Computed values

## KAgRbIrH6 (F-43m)
PET-OMat-S+D3(BJ) (machine-learned potential) results
enthalpy of formation: -0.1 eV/atom

## In4NAs2Bi (R3m)
DFT-PBEsol results
density of states N(E) averaged over approximately E_F ± 0.2 eV: 0.185 states/eV per atom
Hill-averaged shear modulus G_H: 16.78 GPa
VRH-averaged elastic modulus E: 45.61 GPa
stiffness matrix element C11: 74.98 GPa
stiffness matrix element C12: 42.75 GPa
stiffness matrix element C13: 37.64 GPa

## titanium rhodium phosphide TiRhP (F-43m)
vdW-DF results
remark: without LO-TO splitting
highest Γ-point phonon frequency: 267 cm⁻¹

## ordered Zn0.2Cd0.8S0.4Te0.6 (R3m)
hybrid DFT (HSE06) results
lowest ω_opt(Γ) (< 0 if imaginary): 24.16 cm⁻¹

## yttrium copper carbide YCuC2 (Amm2)
DFT-PBEsol results
V/N: 12 Å³ per atom

## Bi2Sb2SeSTe4 (P2/m)
MGGAC results
calculated minimum direct energy gap: 0.714 eV

## Mg3Zr4Al intermetallic (P4/mmm)
optB86b-vdW results
density of states N(E) averaged over approximately E_F ± 0.2 eV: 0.785 states/eV per atom

## molybdenum diphosphide (Cmc2_1), biaxially strained by +2% in the (100) plane
DFT (r2SCAN) results
a: 3.127 Å
b: 11.42 Å
cell length c: 5.100 Å
volumetric mass density: 5.758 g/cc
average nearest-neighbor distance: 2.290 Å
minimum first-shell distance around Mo: 2.495 Å
experimental value: MoP2 (Cmc21): a = 3.145, b = 11.184, c = 4.984 Å (X-ray powder diffraction, on the paper's own axes)